We ran r2SCAN on Hf$_{2}$Ta$_{2}$CN$_{3}$ (space group Pmmm) and found that its volume is 11.3 Å^3/atom.
We ran r2SCAN on thortveitite-type In$_{2}$Si$_{2}$O$_{7}$ (-1% strain applied along the [001] axis) and found that its volume is 12.0 Å^3/atom. In the lab, unstrained In2Si2O7 (C2/m) shows a volume of 11.89 Å³/atom (300 K, diffraction).